First-principles data

Crystal; Symmetry; System; measured; Method; Average volume per atom [Å³ per atom]
orthorhombic TiSi₂O₆; C222; at 6 GPa; -; PBEsol; 14.9
rhombohedral Ni₃Mn₂₀C₆; R3m; -; -; PBE; 9.7
trigonal ZnMgO₂; P3m1; P3m1 ordering, 17% unlike pairs; -; LDA; 11.5
Y2AlN3; P-3m1; at 8 GPa; -; LDA; 11.5
tetragonal CrWO₆; P4/mmm; at 6 GPa; -; PBEsol; 12.5
B2 CoFe; Pm-3m; -; volume 11.66 Å³/atom (diffraction); CHGNet 0.3.0 (machine-learned potential); 11.4
NbN; P63mc; -; NbN (Fm-3m): volume 10.52 Å³/atom (diffraction); PBEsol; 12.8
Sc3TiN4; Pm-3m; +3% uniaxial strain along [111]; -; PBEsol; 10.8
tetragonal In₂Ti₃Zr₃C₂; P4̄m2; +2.25% equibiaxial strain in (001); -; PBEsol; 17.3
B1 InSe; -; -; -; PBEsol; 24.4
cubic CsSb; F4̄3m; -; CsSb (P212121): volume 46.16 Å³/atom (diffraction); LDA; 73.9
trigonal Co₂Ir; P3m1; at 1.5 GPa; -; SevenNet-0 (machine-learned potential); 12.3
hexagonal TiBaSi₃O₉; P6̄c2; +0.5% equibiaxial strain in (101̄0); unstrained TiBaSi3O9 (P-6c2): volume 13.31 Å³/atom (diffraction); PBEsol; 13.6
monoclinic Ni₄GeSi₃; P2₁; at 4 GPa; -; MACE-MPA-0 (machine-learned potential); 12.2
monoclinic Al₂CuAg; P2/m; +2.4% equibiaxial strain in (001); -; PBE; 15.7
rhombohedral InSc₃N₄; R3̄m; uniaxially strained by +1.2% along [11̄00]; -; PET-OMat-S (machine-learned potential); 12.0
cubic ZrN; -; -; volume 11.99 Å³/atom (diffraction); LDA; 11.6
trigonal Sn₅Ge₁₁; P3m1; at 3 GPa; -; PBEsol; 25.2
InSnTe2; P4/mmm; +0.5% biaxial strain in the (001) plane; -; LDA; 29.8
Ti; Fm-3m; -; Ti (P63/mmc): volume 17.66 Å³/atom (diffraction); SevenNet-l3i5 (machine-learned potential); 17.3
trigonal SnRbCsF₆; P3̄m1; P3̄m1 ordering, 100% unlike pairs; -; PBEsol; 18.0
In3GaTe2Se2; F222; +1% uniaxial strain along [001]; -; WC; 28.6
tetragonal ZrHfO₄; P4̄m2; -; -; PET-OMAD-S (machine-learned potential); 11.0
tetragonal InSc₂YN₄; I4̄m2; -1% equibiaxial strain in (001); -; LDA; 12.0